Computed values

According to LAK, B2 PtAl in Pm-3m has a density of states N(E) averaged over approximately EF ± 0.2 eV of 0.309 states/eV per atom and an avg. Fermi velocity vF of 10.75 10⁵ m/s.

According to GGA-PBEsol, NbN in P63mc has an atomic volume of 12.9 A^3/atom. Experimentally, NbN (Fm-3m) has a volume of 10.52 Å³/atom (diffraction).

According to rigid-ion Morse (force field), tetragonal rutile O2Sn (-0.8% biaxial strain in the (001) plane) has a lowest ω_opt(Γ) (< 0 if imaginary) of 163.1 cm⁻¹.

At the MACE-MPA-0 (machine-learned potential) level, rock-salt AlP in #225 shows an enthalpy of formation of -0.34 eV atom⁻¹. In experiments on AlP (zinc blende, F-43m), the formation enthalpy is -167 kJ/mol, or -0.865 eV/atom (298 K).

At the GGA-PBE level, GeSi3O8 in Cmmm (+3% biaxial strain in the (010) plane) shows a d_max from Ge to its first coordination shell of 1.920 angstrom and a strain component in the direction normal to (010) of -0.790 %.

At the r²SCAN level, L10 PtZn (remark: doubtful: it includes the strain energy of another functional's geometry) shows an enthalpy of formation of -0.62 eV atom⁻¹.

At the GGA-PBEsol level, MgZn3Te4 in Amm2 (+1.5% biaxial strain in the (001) plane) shows an E_strain of 1.893 meV/atom and a ⟨σ∥⟩ (tension positive) of 0.867 GPa.

According to GGA-PBE, an isolated sheet of BiInSTe2 has a mean nearest-neighbour distance of 2.906 angstrom, a vertical distance between the top and bottom atoms of 7.124 angstrom, a cell parameter a of 4.188 angstrom and an average nearest-neighbor distance at the 3-coordinate In site of 2.653 angstrom.

According to SevenNet-l3i5 (machine-learned potential), trigonal CdPbTe2 in #156 has a lowest ω_opt(Γ) (< 0 if imaginary) of 14.15 cm⁻¹.

At the r²SCAN level, tetragonal IrMn6N2Ni in #123 shows an atomic volume of 10.1 A^3/atom.

At the GGA-PBE level, orthorhombic Al9NiTaTi in #42 (on the lattice of TiTaNbAl9) shows a mean nearest-neighbour distance of 2.668 angstrom and an average nearest-neighbor distance at the 12-coordinate Ni site of 2.830 angstrom.

According to GGA-PBE, hexagonal B2HoNi7Tb2 in #194 has an atomic volume of 13.3 A^3/atom.

According to RPBE, cubic CoRh in #227 (remark: doubtful: it includes the strain energy of another functional's geometry) has a relative energy vs. R-3m ordering of -4.777 meV/atom.

According to GGA-PBEsol, cubic ordered BeSe0.25S0.75 in #215 has a lowest ω_opt(Γ) (< 0 if imaginary) of 176.5 cm⁻¹, an average high-frequency dielectric constant of 5.589, a polarization-averaged long-wavelength refractive index of 2.364 and a Δn (ne − no) of 0.000.

At the GW (G0W0@PBE) level, trigonal ordered Ti0.5Zr0.5S2 in #156 (+1.5% uniaxial strain along [11-20]) shows a theoretical smallest direct gap of 1.407 eV.

At the GGA-PBE level, B2 MgY shows an atomic volume of 27.5 A^3/atom. Measurements on it find a volume of 27.65 Å³/atom (diffraction).

According to PET-OMat-S+D3(BJ) (machine-learned potential), hexagonal MoS4Sn in #187 (+3% uniaxial strain along [0001]) has an atomic volume of 20.1 A^3/atom.

At the PW91 level, Ni5Ge3 in C2/c shows an atomic volume of 12.7 A^3/atom.

At the r²SCAN level, tetragonal MnPtSb in #131 shows an atomic volume of 20.5 A^3/atom. Experimentally, MnPtSb (F-43m) has a volume of 19.86 Å³/atom (diffraction).

According to GFN1-xTB (tight binding), hexagonal BN in #187 has a modulus of rigidity (Hill average) of 78.58 GPa, a Young's modulus (Voigt–Reuss–Hill average) of 195.0 GPa, an elastic constant C11 of 836.6 GPa, an elastic constant C12 of 238.6 GPa, an elastic constant C13 of 1.02 GPa and an elastic constant C33 of 10.45 GPa. Experiment gives BN (cubic, F-43m) a shear modulus of 409 GPa. Experiment gives BN (hexagonal, P63/mmc) a Young's modulus of 84 GPa (ceramic, hot-pressed, parallel direction).

At the GGA-PBEsol level, rhombohedral Co3NiSi4 in #146 (-1% biaxial strain in the (11-20) plane) shows an atomic volume of 10.5 A^3/atom.

At the r²SCAN level, Co3Cu3Cd2N2 in P-4m2 shows a magnetic moment per atom of 0.30 μB per atom.

At the MACE-MPA-0 (machine-learned potential) level, tetragonal MoNi in #123 shows an atomic volume of 13.2 A^3/atom.

At the GGA-PBE level, B2 CoFe in Pm-3m shows an atomic volume of 11.5 A^3/atom. Experiment gives it a volume of 11.66 Å³/atom (diffraction).